DFT-PBEsol gives ordered In0.5Al0.5N (R-3m) (at 6 GPa) (remark: doubtful) a lattice thermal conductivity at 300 K, averaged over x, y and z of 16.68 W m⁻¹ K⁻¹, a lattice contribution to the c-axis thermal conductivity at 300 K of 16.55 W m⁻¹ K⁻¹ and an average lattice thermal conductivity of the isotopically pure crystal at 300 K of 16.70 W m⁻¹ K⁻¹.
DFT-PBEsol predicts that beta-mercuric sulfide (F-43m) has a lattice thermal conductivity at 300 K, averaged over x, y and z of 1.730 W m⁻¹ K⁻¹ and an average lattice thermal conductivity of the isotopically pure crystal at 300 K of 1.735 W m⁻¹ K⁻¹.
PET-MAD-S 1.6 (machine-learned potential) predicts that alpha-Sn (Fd-3m) (+3% biaxial strain in the (001) plane) has a lattice thermal conductivity at 300 K, averaged over x, y and z of 16.17 W m⁻¹ K⁻¹, a κ_L perpendicular to c at 300 K of 16.93 W m⁻¹ K⁻¹, a lattice contribution to the c-axis thermal conductivity at 300 K of 14.66 W m⁻¹ K⁻¹ and an average lattice thermal conductivity of the isotopically pure crystal at 300 K of 17.02 W m⁻¹ K⁻¹. In the lab, unstrained Sn (I41/amd) shows a thermal conductivity of 74 W/(m K) (in the basal plane, 300 K) and a thermal conductivity of 0.516 W/(cm K) (along c, 298.2 K). In the lab, unstrained Sn (tetragonal (white tin), I41/amd) shows a thermal conductivity of 63 W/(m K).
PET-MAD-S 1.6+D3(BJ) (machine-learned potential) gives hexagonal lanthana (+1.2% shear strain between [0001] and [11-20]) a lattice thermal conductivity at 300 K, averaged over x, y and z of 3.695 W m⁻¹ K⁻¹, a κ_L perpendicular to c at 300 K of 3.952 W m⁻¹ K⁻¹, a lattice contribution to the c-axis thermal conductivity at 300 K of 3.183 W m⁻¹ K⁻¹ and an average lattice thermal conductivity of the isotopically pure crystal at 300 K of 3.697 W m⁻¹ K⁻¹.
DFT-r2SCAN gives Cd3Hg2Zn2Te7 (R3m) a lattice thermal conductivity at 300 K, averaged over x, y and z of 1.461 W m⁻¹ K⁻¹, a κ_L perpendicular to c at 300 K of 1.597 W m⁻¹ K⁻¹, a lattice contribution to the c-axis thermal conductivity at 300 K of 1.189 W m⁻¹ K⁻¹ and an average lattice thermal conductivity of the isotopically pure crystal at 300 K of 1.474 W m⁻¹ K⁻¹.
PET-OMat-S+D3(BJ) (machine-learned potential) predicts that BaMg2Sb2 (I4/mmm) has a lattice thermal conductivity at 300 K, averaged over x, y and z of 2.103 W m⁻¹ K⁻¹, a κ_L perpendicular to c at 300 K of 2.556 W m⁻¹ K⁻¹, a lattice contribution to the c-axis thermal conductivity at 300 K of 1.199 W m⁻¹ K⁻¹ and an average lattice thermal conductivity of the isotopically pure crystal at 300 K of 2.220 W m⁻¹ K⁻¹.
PET-OMat-S+D3(BJ) (machine-learned potential) gives PtO2 (P63mc) (+1% biaxial strain in the (0001) plane) a lattice thermal conductivity at 300 K, averaged over x, y and z of 254.5 W m⁻¹ K⁻¹, a κ_L perpendicular to c at 300 K of 379.7 W m⁻¹ K⁻¹, a lattice contribution to the c-axis thermal conductivity at 300 K of 4.010 W m⁻¹ K⁻¹ and an average lattice thermal conductivity of the isotopically pure crystal at 300 K of 273.9 W m⁻¹ K⁻¹.
DFT-r2SCAN gives Ca2AgInSe4 (I-42m) (remark: doubtful) a lattice thermal conductivity at 300 K, averaged over x, y and z of 0.805 W m⁻¹ K⁻¹, a κ_L perpendicular to c at 300 K of 0.897 W m⁻¹ K⁻¹, a lattice contribution to the c-axis thermal conductivity at 300 K of 0.621 W m⁻¹ K⁻¹ and an average lattice thermal conductivity of the isotopically pure crystal at 300 K of 0.808 W m⁻¹ K⁻¹.
PET-OMat-S (machine-learned potential) predicts that GaAl2As3 (Imm2) has a lattice thermal conductivity at 300 K, averaged over x, y and z of 37.17 W m⁻¹ K⁻¹ and an average lattice thermal conductivity of the isotopically pure crystal at 300 K of 37.62 W m⁻¹ K⁻¹.
PET-OMAD-S (machine-learned potential) predicts that SnSi5 (I-4m2) (+3.6% uniaxial strain along [110]) has a lattice thermal conductivity at 300 K, averaged over x, y and z of 30.53 W m⁻¹ K⁻¹, a κ_L perpendicular to c at 300 K of 36.86 W m⁻¹ K⁻¹ and an average lattice thermal conductivity of the isotopically pure crystal at 300 K of 32.59 W m⁻¹ K⁻¹.
PET-OMAD-S (machine-learned potential) predicts that CaMgC2N4 (P2/m) has a lattice thermal conductivity at 300 K, averaged over x, y and z of 10.21 W m⁻¹ K⁻¹ and an average lattice thermal conductivity of the isotopically pure crystal at 300 K of 10.32 W m⁻¹ K⁻¹.
PET-OMat-S (machine-learned potential) gives bismuth oxyselenide (I4/mmm) (-0.5% uniaxial strain along [100]) a lattice thermal conductivity at 300 K, averaged over x, y and z of 1.778 W m⁻¹ K⁻¹, a κ_L perpendicular to c at 300 K of 2.179 W m⁻¹ K⁻¹, a lattice contribution to the c-axis thermal conductivity at 300 K of 0.977 W m⁻¹ K⁻¹ and an average lattice thermal conductivity of the isotopically pure crystal at 300 K of 1.784 W m⁻¹ K⁻¹. Experiment gives unstrained Bi2O2Se (I4/mmm) a thermal conductivity of 1 W/(m K) (polycrystal, 295 K, measured total). Experiment gives unstrained Bi2O2Se (I4/mmm) a thermal conductivity of 1.74 W/(m K) (single crystal, in the basal plane, 300 K, frequency-domain thermoreflectance) and a thermal conductivity of 0.92 W/(m K) (single crystal, along c, 300 K, frequency-domain thermoreflectance).
PET-OMat-S (machine-learned potential) gives wurtzite zinc telluride (P63mc) a lattice thermal conductivity at 300 K, averaged over x, y and z of 13.73 W m⁻¹ K⁻¹, a κ_L perpendicular to c at 300 K of 13.64 W m⁻¹ K⁻¹, a lattice contribution to the c-axis thermal conductivity at 300 K of 13.90 W m⁻¹ K⁻¹ and an average lattice thermal conductivity of the isotopically pure crystal at 300 K of 14.16 W m⁻¹ K⁻¹. In the lab, ZnTe (F-43m) shows a thermal conductivity of 13.21 W/(m K) (295 K, photopyroelectric diffusivity and effusivity). In the lab, ZnTe (cubic, F-43m) shows a thermal conductivity of 0.18 W/(cm K) (300 K).
PET-OMAD-S (machine-learned potential) predicts that GaAl2As2Sb (Imm2) (+3.6% biaxial strain in the (010) plane) has a lattice thermal conductivity at 300 K, averaged over x, y and z of 20.94 W m⁻¹ K⁻¹ and an average lattice thermal conductivity of the isotopically pure crystal at 300 K of 21.21 W m⁻¹ K⁻¹.
PET-OMat-S (machine-learned potential) gives spinel silicon nitride a lattice thermal conductivity at 300 K, averaged over x, y and z of 95.02 W m⁻¹ K⁻¹ and an average lattice thermal conductivity of the isotopically pure crystal at 300 K of 97.91 W m⁻¹ K⁻¹. In experiments on Si3N4 (phase not stated), the thermal conductivity is 29 W/(m K) (ceramic, 298 K, hot-pressed).
DFT-r2SCAN predicts that cubic strontium fluoride (Fm-3m) (started as Pnma) (remark: doubtful: a label or description may not fit the structure that was computed) has a lattice thermal conductivity at 300 K, averaged over x, y and z of 10.11 W m⁻¹ K⁻¹ and an average lattice thermal conductivity of the isotopically pure crystal at 300 K of 10.13 W m⁻¹ K⁻¹. When it is measured, the thermal conductivity is 8 W/(m K) (single crystal).
DFT-r2SCAN predicts that Al3P2As (I-4m2) (at 3 GPa) has a lattice thermal conductivity at 300 K, averaged over x, y and z of 57.24 W m⁻¹ K⁻¹, a κ_L perpendicular to c at 300 K of 64.50 W m⁻¹ K⁻¹ and an average lattice thermal conductivity of the isotopically pure crystal at 300 K of 57.24 W m⁻¹ K⁻¹.
PET-OMat-S (machine-learned potential) predicts that ZnSiN2 (R3m) (at 6 GPa) has a lattice thermal conductivity at 300 K, averaged over x, y and z of 51.94 W m⁻¹ K⁻¹, a κ_L perpendicular to c at 300 K of 56.26 W m⁻¹ K⁻¹, a lattice contribution to the c-axis thermal conductivity at 300 K of 43.28 W m⁻¹ K⁻¹ and an average lattice thermal conductivity of the isotopically pure crystal at 300 K of 59.80 W m⁻¹ K⁻¹.
DFT-PBEsol gives ordered Sn0.125Si0.875 (Pmm2) (remark: doubtful: two programs disagree under PBEsol) a lattice thermal conductivity at 300 K, averaged over x, y and z of 35.15 W m⁻¹ K⁻¹ and an average lattice thermal conductivity of the isotopically pure crystal at 300 K of 37.70 W m⁻¹ K⁻¹.
PET-OMat-S (machine-learned potential) gives AgInGeSe4 (I-4) a lattice thermal conductivity at 300 K, averaged over x, y and z of 1.905 W m⁻¹ K⁻¹, a κ_L perpendicular to c at 300 K of 1.872 W m⁻¹ K⁻¹, a lattice contribution to the c-axis thermal conductivity at 300 K of 1.970 W m⁻¹ K⁻¹ and an average lattice thermal conductivity of the isotopically pure crystal at 300 K of 1.916 W m⁻¹ K⁻¹.
PET-OMAD-S (machine-learned potential) gives zinc-blende gallium(III) phosphide a lattice thermal conductivity at 300 K, averaged over x, y and z of 98.26 W m⁻¹ K⁻¹ and an average lattice thermal conductivity of the isotopically pure crystal at 300 K of 109.8 W m⁻¹ K⁻¹. When GaP (F-43m) is measured, the thermal conductivity is 77 W/(m K) (zincblende, 298 K).
PET-OMat-S (machine-learned potential) gives HfPbO4 (Pmmm) a lattice thermal conductivity at 300 K, averaged over x, y and z of 9.581 W m⁻¹ K⁻¹ and an average lattice thermal conductivity of the isotopically pure crystal at 300 K of 9.608 W m⁻¹ K⁻¹.
PET-OMat-S (machine-learned potential) predicts that defect chalcopyrite CdIn2Te4 (I-4) has a lattice thermal conductivity at 300 K, averaged over x, y and z of 2.266 W m⁻¹ K⁻¹, a κ_L perpendicular to c at 300 K of 2.133 W m⁻¹ K⁻¹, a lattice contribution to the c-axis thermal conductivity at 300 K of 2.533 W m⁻¹ K⁻¹ and an average lattice thermal conductivity of the isotopically pure crystal at 300 K of 2.288 W m⁻¹ K⁻¹. As measured, it has a thermal conductivity of 1.2 W/(m K) (300 K).
PET-MAD-S 1.6 (machine-learned potential) predicts that ordered Cd0.5Hg0.5Te (P-4m2) (3 + 3 superlattice) has a lattice thermal conductivity at 300 K, averaged over x, y and z of 1.250 W m⁻¹ K⁻¹, a κ_L perpendicular to c at 300 K of 1.265 W m⁻¹ K⁻¹, a lattice contribution to the c-axis thermal conductivity at 300 K of 1.221 W m⁻¹ K⁻¹ and an average lattice thermal conductivity of the isotopically pure crystal at 300 K of 1.255 W m⁻¹ K⁻¹.
PET-MAD-S 1.6 (machine-learned potential) predicts that ordered AgIn0.5Ga0.5Te2 (I-4) has a lattice thermal conductivity at 300 K, averaged over x, y and z of 1.882 W m⁻¹ K⁻¹, a κ_L perpendicular to c at 300 K of 1.907 W m⁻¹ K⁻¹, a lattice contribution to the c-axis thermal conductivity at 300 K of 1.831 W m⁻¹ K⁻¹ and an average lattice thermal conductivity of the isotopically pure crystal at 300 K of 1.888 W m⁻¹ K⁻¹.
DFT-r2SCAN predicts that tetragonal PTO (P4mm) (-1% uniaxial strain along [100]) (remark: doubtful) has a lattice thermal conductivity at 300 K, averaged over x, y and z of 6.665 W m⁻¹ K⁻¹, a κ_L perpendicular to c at 300 K of 7.647 W m⁻¹ K⁻¹, a lattice contribution to the c-axis thermal conductivity at 300 K of 4.702 W m⁻¹ K⁻¹ and an average lattice thermal conductivity of the isotopically pure crystal at 300 K of 6.677 W m⁻¹ K⁻¹. As measured, unstrained PbTiO3 (P4mm) has a thermal conductivity of 2 W/(m K) (single crystal).
DFT-r2SCAN predicts that zinc-blende ZnSe has a lattice thermal conductivity at 300 K, averaged over x, y and z of 19.14 W m⁻¹ K⁻¹ and an average lattice thermal conductivity of the isotopically pure crystal at 300 K of 20.32 W m⁻¹ K⁻¹. Experiment gives ZnSe (F-43m) a thermal conductivity of 18 W/(m K) (300 K, CVD material).
PET-OMat-S (machine-learned potential) predicts that B3As2Sb (P3m1) (-0.75% biaxial strain in the (10-10) plane) has a lattice thermal conductivity at 300 K, averaged over x, y and z of 291.3 W m⁻¹ K⁻¹, a κ_L perpendicular to c at 300 K of 348.9 W m⁻¹ K⁻¹, a lattice contribution to the c-axis thermal conductivity at 300 K of 176.0 W m⁻¹ K⁻¹ and an average lattice thermal conductivity of the isotopically pure crystal at 300 K of 340.9 W m⁻¹ K⁻¹.
PET-OMat-S (machine-learned potential) gives strontium metatantalate (C2/m) a lattice thermal conductivity at 300 K, averaged over x, y and z of 6.001 W m⁻¹ K⁻¹ and an average lattice thermal conductivity of the isotopically pure crystal at 300 K of 6.010 W m⁻¹ K⁻¹.
DFT-PBEsol predicts that wurtzite magnesium sulphide (P63mc) has a lattice thermal conductivity at 300 K, averaged over x, y and z of 29.18 W m⁻¹ K⁻¹, a κ_L perpendicular to c at 300 K of 28.73 W m⁻¹ K⁻¹, a lattice contribution to the c-axis thermal conductivity at 300 K of 30.07 W m⁻¹ K⁻¹ and an average lattice thermal conductivity of the isotopically pure crystal at 300 K of 30.48 W m⁻¹ K⁻¹.
PET-OMat-S (machine-learned potential) predicts that AlGaN2 (Pmc21) has a lattice thermal conductivity at 300 K, averaged over x, y and z of 113.2 W m⁻¹ K⁻¹ and an average lattice thermal conductivity of the isotopically pure crystal at 300 K of 119.4 W m⁻¹ K⁻¹.
PET-OMAD-S (machine-learned potential) gives MgZn2S3 (P-4m2) a lattice thermal conductivity at 300 K, averaged over x, y and z of 15.18 W m⁻¹ K⁻¹, a κ_L perpendicular to c at 300 K of 17.09 W m⁻¹ K⁻¹, a lattice contribution to the c-axis thermal conductivity at 300 K of 11.36 W m⁻¹ K⁻¹ and an average lattice thermal conductivity of the isotopically pure crystal at 300 K of 16.02 W m⁻¹ K⁻¹.